First-principles data

Sn$_3$Si$_2$C$_3$ (Fmm2) | PBEsol | mean atomic volume 17.0 Å^3/atom
Ba$_3$Sr$_3$As$_4$P$_2$ (P$\bar{6}$2m) | PBEsol | single-crystal elastic constant C33 66.62 GPa | single-crystal elastic constant C44 27.24 GPa | VRH Poisson's ratio 0.281 | longitudinal wave speed c$_L$ in a polycrystal 3.932 km s⁻¹ | polycrystalline transverse sound velocity 2.172 km s⁻¹ | θ$_D$ from the mean sound velocity 228.2 K
YGaBAs$_3$ (C222$_1$) | r²SCAN | electron effective mass 0.18 m₀
rhombohedral KNbO$_3$ (R3m), (10$\bar{1}$0)-plane biaxial strain: +0.5% | HSE06 | calculated lowest direct bandgap 4.579 eV
AgCuAl$_2$Te$_4$ (I$\bar{4}$), (100)-plane biaxial strain: +1% | PBEsol | calculated lowest direct bandgap 1.029 eV
MnP-type PdSi (Pnma), uniaxially strained by -1.2% along [001] | r²SCAN | density of states N(E) averaged over approximately E$_F$ ± 0.2 eV 0.264 states/eV per atom | elastic strain energy 0.882 meV per atom | axial stress under uniaxial loading (tensile positive) -1.549 GPa
NaH$_2$N (P$\bar{4}$2$_1$m), (001)-plane biaxial strain: -1% | PBEsol+D3(BJ) | elastic strain energy 0.384 meV per atom | mean biaxial stress (tension positive) -0.695 GPa
Sc$_2$TiAuC (P4/mmm), at 4 gigapascals | PBEsol | mean atomic volume 15.8 Å^3/atom
delta′-Ti$_2$N (I4$_1$/amd) | PBEsol (remark: without LO-TO splitting) | highest phonon wavenumber at q = 0 (without LO–TO splitting) 653 cm-1
trigonal Sn2SSeTe2 (P3m1) | HSEsol | density of states N(E) averaged over approximately E$_F$ ± 0.2 eV 0.118 states/eV per atom
CuSiP2 (I-42d) | LDA | density of states N(E) averaged over approximately E$_F$ ± 0.2 eV 0.521 states/eV per atom
SrLi$_4$P$_2$ (R$\bar{3}$m) | LDA | mean atomic volume 16.9 Å^3/atom
PtCu2Al4 (Cmmm) | PBEsol | θ$_D$ from the mean sound velocity 434.6 K
Nb$_2$RuCu (P4/mmm) | PET-OMat-S (machine-learned potential) | shear modulus (VRH average) 62.36 GPa | Young's modulus E in the Hill approximation 168.9 GPa | single-crystal elastic constant C11 225.9 GPa | single-crystal elastic constant C12 180.8 GPa | single-crystal elastic constant C13 163.9 GPa | single-crystal elastic constant C33 267.3 GPa
Tl$_3$Ga$_3$SeS$_2$Te$_3$ (P1) | HSE06+D3(BJ) | calculated VBM–CBM gap 0.75 eV
zinc-blende GaAs, [110], [001] shear strain component = +1.5% | r²SCAN | calculated lowest direct bandgap 0.876 eV; vs measured: unstrained GaAs (F-43m): band gap = 1.42 eV (298 K, direct)
CuNb$_2$Sb$_3$ (P$\bar{4}$m2), +1.5% strain along [001], no Poisson relaxation | PBEsol | lowest zone-center optical phonon frequency (negative if imaginary) 89.36 cm-1
Mn$_3$CdTe$_4$ (P$\bar{4}$3m) | PBEsol (remark: not the ground state) | density of states N(E) averaged over approximately E$_F$ ± 0.4 eV 0.519 states/eV per atom | spin polarization around the Fermi energy -76.71 % | shear modulus (VRH average) 11.13 GPa | Young's modulus E in the Hill approximation 30.66 GPa | maximum phonon frequency at Γ (simulation cell) 190.6 cm-1 | largest atomic spin magnetic moment 4.414 μ_B
BeHgGeS$_4$ (I$\bar{4}$) | PBEsol | harmonic mean of the directional hole effective masses 0.378 m₀ | shear modulus (VRH average) 26.35 GPa | Young's modulus E in the Hill approximation 67.20 GPa | single-crystal elastic constant C11 72.87 GPa | single-crystal elastic constant C12 33.49 GPa
Ca$_2$GaSi$_3$ (Pmm2) | PBEsol (remark: without LO-TO splitting) | highest phonon wavenumber at q = 0 (without LO–TO splitting) 443 cm-1
MgZr2O5 (Cmcm) | r²SCAN (remark: doubtful) | harmonic mean of the directional hole effective masses 1.206 m₀
Mn (R$\bar{3}$m), at 10 gigapascals | PBEsol | lowest zone-center optical phonon frequency (negative if imaginary) 139.1 cm-1
MgTi3N (Pm-3m) | r2SCAN+SOC | formation energy per atom -0.79 eV atom⁻¹
3R-CuAlO$_2$ | r²SCAN | mean atomic volume 9.9 Å^3/atom; vs measured: volume = 10.04 Å³/atom (diffraction)